DFT results

* SrHgSb2O7 in Imma: hybrid DFT (HSE06) volume 13.0 Å³/atom
* In2RuMoSe6 in P1, without spin polarization: r2SCAN+rVV10 volume 24.4 Å³/atom
* ZrTc in Pm-3m: DFT (r2SCAN) shear modulus μ 70 GPa, Young modulus 186 GPa
* CoPd6Te in Fm-3m: DFT (r2SCAN) volume 15.4 Å³/atom
* Fe2CoAl5 in P4/mmm: DFT (r2SCAN) ρ 5.16 g/cm^3, E_hull (compound itself excluded from the hull) 39 meV/atom, E_coh 4.29 eV/atom, DOS(EF) 0.24 per eV per atom
* Ge3MoSe6 in P1: r2SCAN+rVV10 ρ 5.17 g/cm^3, E_hull (compound itself excluded from the hull) 39 meV/atom, E_coh 3.81 eV/atom
* ScCoBi7 in R3m: r2SCAN+rVV10 maximum local magnetic moment 1.08 μ_B, magnetisation μ0M 0.04 T, absolute spin polarisation at the Fermi level 52 %, energetic preference for ferromagnetism over the lowest-lying alternative ordering 7 meV per magnetic atom
* Zr6MnRu3Al2O2 in R-3m, (10-11) face: DFT (r2SCAN) surface formation energy 1.98 J/m2
* BiSbSe4 in P-1: r2SCAN+rVV10 E_f -0.29 eV/atom
* Sc2VTe5 in C2/m: r2SCAN+rVV10 E_f -1.06 eV/atom
* ScFeRh2Al2 in P4/mmm, double counting: fixed, bands: r2scan, kelvin: 600: r2SCAN+DMFT at 600 K with a fixed double counting magnetic-ion character at the poorer band edge in DMFT, set to 0 if gapless or if a wide band determines the gap 0.00 %
* LaSbSe in C2/m: r2SCAN+rVV10 volume 27.9 Å³/atom
* Cr3Co7Ga6 in P4/mmm: PBEsol+DMFT at 600 K with a fixed double counting, paramagnetic paramagnetic DMFT band gap 0.0 eV, m*/m_band (DMFT) 1.70, Sommerfeld coefficient γ per formula unit from DMFT 58.1 mJ/(mol K²), DMFT local moment μ_loc (instantaneous) 2.18 μ_B, local magnetic moment at long times in dynamical mean-field theory 0.70 μ_B
* HfV3Al12 in P4_2/mnm: DFT (r2SCAN) volume 15.1 Å³/atom
* Ba2PI in R-3m, (10-14) face: DFT (r2SCAN) ionisation energy 3.43 eV
* Ni2Pd4CuAu in P4/mmm: DFT (r2SCAN) bulk modulus B 177 GPa
* Zn2Nb2Se5 in C2/m: r2SCAN+rVV10 E_f -0.75 eV/atom
* HfMnSn2 in Pbam: DFT (r2SCAN) E_f -0.21 eV/atom
* Na2SnOsO6 in P-1: hybrid DFT (HSE06) theoretical minimum direct energy gap 2.06 eV
* Ti3W6Co in P4/mmm: DFT (r2SCAN) (remark: the magnetic order is undecided) net magnetic moment μ 0.05 μB/atom
* InGaV2O6 in P-1: r2SCAN+U volume 11.6 Å³/atom
* Sr2AgF7 in P-1: DFT (r2SCAN) theoretical energy gap 1.32 eV
* Co2GaB in C2/c: DFT (r2SCAN) E_f -0.18 eV/atom
* Cs2CoO3 in Cmce: DFT (r2SCAN) bulk modulus B 31 GPa
* TiAg7 in Fm-3m, (111) face: DFT (r2SCAN) surface formation energy 0.95 J/m2
* Ni4BeSi7 in P-43m: DFT (r2SCAN) ρ 4.85 g/cm^3, E_hull (compound itself excluded from the hull) -12 meV/atom, E_coh 4.98 eV/atom, DOS(EF) 0.16 per eV per atom
* PtInSi2 in Cmce: DFT (r2SCAN) ρ 8.25 g/cm^3, E_hull (compound itself excluded from the hull) 104 meV/atom, E_coh 4.65 eV/atom, DOS(EF) 0.32 per eV per atom
* YZn2MoO6 in P1: DFT (r2SCAN) maximum local magnetic moment 0.82 μ_B, magnetisation μ0M 0.02 T, absolute spin polarisation at the Fermi level 55 %, energetic preference for ferromagnetism over the lowest-lying alternative ordering -13 meV per magnetic atom
* LaMnSi2 in Cmcm: DFT (r2SCAN) maximum local magnetic moment 3.50 μ_B, magnetisation μ0M 0.00 T, absolute spin polarisation at the Fermi level 0.00 %, energetic preference for ferromagnetism over the lowest-lying alternative ordering -81 meV per magnetic atom; vs measured: ordered moment = 2.07 μB (for Mn, give or take 0.19, at 2 K, by neutron diffraction, on a powder), net moment = 0.45 μB/atom (extrapolated to infinite field, at 4.2 K, by magnetic measurements, on a polycrystal)
* Zr4MoC5 in R-3m: DFT (r2SCAN) shear modulus μ 179 GPa, Young modulus 434 GPa
* La2Ru3Ge in R-3m, (11-26) surface: DFT (PBEsol) surface formation energy 1.50 J/m2
* Ba2HfIrO6 in R-3m: DFT (r2SCAN) theoretical minimum direct energy gap 0.49 eV